First-principles data

CoAuP [#129]; SevenNet-0 (machine-learned potential); volume per atom 13.9 A^3/atom
Cd2Hg2SSe3 [#156]; r2SCAN; volume per atom 28.3 A^3/atom
MgCu2GeTe2Se2 [#42]; HISS; volume per atom 25.4 A^3/atom
ScAgO2 [#194], +1% isotropic strain within the (0001) plane; PET-OMAD-S (machine-learned potential); volume per atom 13.7 A^3/atom
In3AlPAs3 [P3m1]; r2SCAN; volume per atom 26.3 A^3/atom
Ca4Sn2SeS7 [#6]; r2SCANh; volume per atom 23.2 A^3/atom
NbPt2 [I4/mmm]; r2SCAN; volume per atom 16.2 A^3/atom; vs lab value: NbPt2 (Immm): volume = 15.60 Å³/atom (diffraction)
WMo2O8 [P-3m1], -1.5% biaxial strain in the (0001) plane; rVV10; volume per atom 15.6 A^3/atom
Ba2OsBiO6 [R-3], -0.75% uniaxial strain along [1-100]; B3LYP (remark: not the ground state; doubtful: the cells may differ in a second way, such as a distortion that only some of them made, so their differences needn't come from the stated change); volume per atom 15.8 A^3/atom
Ta5Au [#12]; r2SCAN; volume per atom 17.9 A^3/atom
Ba4AsSe2Br [#10]; HSE06; volume per atom 37.4 A^3/atom
VNb3C2N2 [#156]; HSE06; volume per atom 10.4 A^3/atom